Benchmark for Heusler TaRu2Al (Fm-3m)

### Lattice constant a
| source | value | notes |
|---|---|---|
| DFT (PBE) | 6.183 Å | calculated |
| r2SCAN meta-GGA | 6.146 Å | calculated |
| DFT (PBEsol) | 6.121 Å | calculated |
| expt. | 6.13 Å | powder X-ray diffraction |